Calculated properties

Q: What does r2SCAN give for tetragonal YC₂ (space group I4/mmm, #139)?
A: The formation energy is -0.36 eV per atom.
Experimentally, it has a formation enthalpy of -98.01 kJ/mol, or -0.3386 eV/atom (High-temperature mass spectrometry of De Maria et al.).

Task: estimate the r2SCAN result for a CoAl₃₁(211) slab (space group Pm3̄m, #221) (nonmagnetic calculation).
Answer: surface energy 1.10 J/m²

Q: What does r2SCAN give for the (100) surface of AgRhS2 (space group P21/m)?
A: The surface energy is 0.61 J/m².

Q: What does r2SCAN give for InTaS2 (space group P-6m2)?
A: The formation energy is -1.01 eV per atom.

Q: What does r2SCAN give for an interstitial He atom in Pt₅In (space group Cmmm, #65)?
A: The binding energy of one added He atom is -4.27 eV, the volume that one added He atom takes up is 10.5 Å³ and the change of the cell's net moment with one He atom added is 0.00 μB.

Task: estimate the r2SCAN result for a MgCoSi₂(111) slab (space group Cmcm, #63) (nonmagnetic calculation).
Answer: surface energy 1.46 J/m²

Q: What does r2SCAN give for VNiB (space group Cmcm, #63)?
A: The density is 7.04 g/cm³, the energy above competing phases is 43 meV/atom, the cohesive energy is 5.75 eV/atom and the states at Fermi level is 0.61 per eV per atom.

Task: estimate the r2SCAN, harmonic result for ScNbN₂ (space group R3̄m, #166).
Answer: lowest optical phonon at Γ (negative if imaginary) by r2SCAN 185 cm⁻¹, highest phonon at Γ without the LO shift by r2SCAN 597 cm⁻¹, lowest phonon among the waves that double the cell (negative if imaginary) by r2SCAN -69 cm⁻¹, most imaginary phonon (negative, or 0 if there is none) by r2SCAN -171 cm⁻¹ and top of the phonon spectrum by r2SCAN 597 cm⁻¹

Q: What does r2SCAN give for LiTl (space group Pm3̄m, #221)?
A: The shear modulus is 18 GPa and the Young's modulus is 45 GPa.

Task: estimate the r2SCAN result for Sc₂SbP (space group P6₃/mmc, #194).
Answer: formation energy -1.38 eV per atom

Q: What does r2SCAN+rVV10, against HSE06's band edges give for an interstitial N atom in MgBeTe₂ (space group I4̄2d, #122)?
A: The defect's acceptor level, above the valence-band top is 1.12 eV.

Q: What does r2SCAN, against HSE06's band edges give for an interstitial F atom in wurtzite-stannite Cu₂CdSiS₄?
A: The defect's donor level, below the conduction-band bottom is 2.06 eV, the defect's acceptor level, above the valence-band top is 0.28 eV and the defect's deepest level, from the nearer band edge is 0.28 eV.

Q: What does r2SCAN give for Sc₈Al₇CrF₄₈ (space group R3̄, #148)?
A: The formation energy is -4.02 eV per atom.

Task: estimate the RPBE result for an Al₃AsTe₃(010) slab (space group Cm, #8).
Answer: adsorption energy of H by RPBE 0.51 eV

Task: estimate the r2SCAN result for B11 TiAg.
Answer: density 7.55 g/cm³, cohesive energy 3.83 eV/atom and states at Fermi level 0.33 per eV per atom

Task: estimate the the RPA on formation and cohesion (on r2SCAN's orbitals) result for Co2AlGe2 (space group P-3m1).
Answer: cohesive energy by the RPA 4.11 eV per atom

Task: estimate the r2SCAN result for a ZrSi2-type LuGe₂(111) slab.
Answer: adsorption energy of whole H2 in r2SCAN -0.22 eV

Task: estimate the r2SCAN result for Ti₄MoC₅ (space group R3̄m, #166).
Answer: surface energy of the lowest termination of the easiest face at the C-rich limit 1.59 J/m² and work function of the lowest termination of the easiest face at the C-rich limit 4.10 eV

Q: What does r2SCAN give for a dilute F impurity in Zr₅NbC₅ (space group C2/m, #12)?
A: The heat of solution of F on C's site is -4.67 eV, the heat of solution of F on C's site at saturation is 0.27 eV and the change of volume by one atom of F on C's site is 3.9 Å³.

Q: What does r2SCAN+rVV10 give for TaReSi (space group P-62m)?
A: The density is 14.94 g/cm³, the energy above competing phases is 20 meV/atom, the cohesive energy is 7.59 eV/atom and the states at Fermi level is 0.72 per eV per atom.

Q: What does an optimally tuned hybrid (PBE-based, with a spin-orbit correction) give for In2TeS5 (space group P1)?
A: The computed excess of the least direct gap over the band gap, by the optimally tuned hybrid is 0.19 eV.

Task: estimate the r2SCAN result for Sr7Os4O19 (space group C2/m).
Answer: formation energy -2.22 eV per atom

Q: What does r2SCAN give for Tl₃BiTe (space group P2₁/m, #11)?
A: The density is 8.86 g/cm³, the energy above competing phases is 24 meV/atom, the cohesive energy is 2.36 eV/atom and the states at Fermi level is 0.04 per eV per atom.

Q: What does DD-r2SCANH with spin-orbit coupling give for BaCu₂Se₂ (space group Pnma, #62)?
A: The excess of the least direct gap over the band gap by DD-r2SCANH is 0.00 eV.

Task: estimate the r2SCAN result for an Ag₁₆Cu₈IrP₇Se₃₂(010) slab (space group P1, #1).
Answer: surface energy 0.25 J/m²

Task: estimate the r2SCAN+rVV10 result for TlVCl3 (space group P63/mmc).
Answer: largest atomic moment 2.35 μB, magnetisation 0.00 T and lead of parallel spins over the best other order -172 meV per magnetic atom

Q: What does the study of adsorption in HSE06+D4 (starting from r2SCAN's structures) give for a TiNiCu(103) slab (space group I4mm, #107)?
A: The adsorption energy of N by HSE06+D4 is -2.77 eV.

Q: What does r2SCAN give for a CuAu₆In₂(110) slab (space group P4₂/mnm, #136)?
A: The surface energy is 0.85 J/m².

Task: estimate the r2SCAN result for FeRh6B3 (space group Cm).
Answer: magnetic moment 0.49 μB per atom
Experimentally, FeRh6B3 (alloy, P63mc) has a saturation moment per atom of 0.36 μB (magnetisation measurement).

Task: estimate the r2SCAN+rVV10 result for a FeSb₂Se₄(0001) slab (space group R3̄m, #166).
Answer: ionization energy 4.86 eV

Q: What does r2SCAN+rVV10 give for alpha-SnS (space group Pnma, #62)?
A: The bulk modulus is 33 GPa.
As measured, SnS (Pnma) has a bulk modulus of 36.6 GPa (synchrotron powder XRD under pressure).

Task: estimate the r2SCAN result for a neutral Ir vacancy in Ni₅Ir₃ (space group Cmmm, #65) (Ir-rich growth conditions).
Answer: formation energy 1.40 eV